Computed values

According to r2SCAN0, Ti3O5(OH)2 [C2/m] has a computed energy gap of 6.00 eV. Measurements on Ti3O5(OH)2 (layered trititanate, C2/m) find a band gap of 3.65 eV (nanostructure, UV-vis diffuse reflectance).
According to HSE06, zinc-blende GaN [F-43m] has a computed energy gap of 3.00 eV. As measured, GaN (F-43m) has a band gap of 3.28 eV (zincblende).
According to DD-r2SCANH with spin-orbit coupling, Cs2Hg3I8 [Cm, No. 8] (on the r2SCAN+rVV10 structure) has a computed energy gap of 3.11 eV.
According to B3LYP, Cd2Re2O7 [Fd-3m] has a computed energy gap of 0.97 eV. Experimentally, it has a band gap of 0 eV (pyrochlore, a metal, no gap).
At the HSE06 level, NaAsS2 [P21/c] (on the r2SCAN structure) shows a computed energy gap of 2.02 eV. Experimentally, it has a band gap of 2.23 eV.
According to TASK, bytízite (Cu3SbSe3) (on the r2SCAN structure) has a computed energy gap of 0.96 eV. Measurements on it find an optical gap of 0.95 eV (roughly, from a Tauc plot for an indirect gap, at room temperature, by optical absorption, on a powder).
According to PBE0, Tb3Fe5O12 [Ia-3d, No. 230] (remark: 4f levels left out) has a computed energy gap of 3.92 eV.
At the r2SCAN0 level, RbTbSe2 [R-3m, No. 166] (on the r2SCAN+rVV10 structure) (remark: 4f levels left out) shows a computed energy gap of 3.61 eV.
According to HSEsol, PbFCl-type LaOCl has a computed energy gap of 5.56 eV.
At the revPBE level, Bi2Hg3S2Cl8 [C2/m, No. 12] shows a computed energy gap of 2.44 eV. When it is measured, the optical gap is 3.26 eV (at an unstated temperature, by optical measurement).
According to HSE06, CsYCdSe3 [Cmcm] has a computed energy gap of 3.10 eV. As measured, CsYCdSe3 (Cmcm) has an optical gap of 2.54 eV (for light along the 11.1 Å axis, at an unstated temperature, by optical absorption, on a single crystal).
At the mTASK level, CdSb [Pbca, No. 61] (on the r2SCAN+rVV10 structure) shows a computed energy gap of 0.71 eV. When CdSb (Pbca) is measured, the band gap is 0.46 eV (298 K).